When GaN (P63mc) is measured, the C33 is 387 GPa (wurtzite, 300 K), the C44 is 105 GPa (wurtzite, single crystal, bulk), the Poisson's ratio is 0.183 (298 K), the Vickers hardness is 12 GPa (295 K), the longitudinal speed of sound is 8 km/s (wurtzite) and the transverse speed of sound is 4.444 km/s (single crystal, average of measured single-crystal elastic constants). With PBEsol, we obtain for wurtzite GaN in P63mc an elastic constant C33 of 381.8 GPa, an elastic constant C44 of 91.53 GPa, a Poisson's ratio (Hill average) of 0.261, a Vickers hardness (empirical estimate) of 16.19 GPa, a longitudinal speed of sound in a polycrystal of 7.366 km/s and a transverse speed of sound in a polycrystal of 4.188 km/s.
Calculations on CuAu-type In0.5Ga0.5As with r²SCAN yield an elastic constant C33 of 99.04 GPa, an elastic constant C44 of 46.40 GPa, a Poisson's ratio (Hill average) of 0.262, a Vickers hardness (empirical estimate) of 5.461 GPa, a longitudinal speed of sound in a polycrystal of 4.542 km/s and a transverse speed of sound in a polycrystal of 2.579 km/s.
Calculations on rubidium hexafluorostannate in P-3m1, no. 164 with PBE yield an elastic constant C33 of 31.38 GPa, an elastic constant C44 of 7.44 GPa, a Poisson's ratio (Hill average) of 0.310, a longitudinal speed of sound in a polycrystal of 2.918 km/s, a transverse speed of sound in a polycrystal of 1.533 km/s and an elastic Debye temperature of 193.9 K.
Experimentally, GaAs (F-43m) has a Poisson's ratio of 0.25, a Knoop hardness of 750 kgf/mm², or 7.35 GPa (50 g load), a longitudinal speed of sound of 5.15 km/s (acoustic velocity for backward Brillouin scattering) and a transverse speed of sound of 3.35 km/s (300 K). Calculations on wurtzite gallium(III) arsenide in P6_3mc, no. 186 with r²SCAN yield an elastic constant C33 of 175.0 GPa, an elastic constant C44 of 37.03 GPa, a Poisson's ratio (Hill average) of 0.236, a Vickers hardness (empirical estimate) of 7.032 GPa, a longitudinal speed of sound in a polycrystal of 5.056 km/s and a transverse speed of sound in a polycrystal of 2.970 km/s.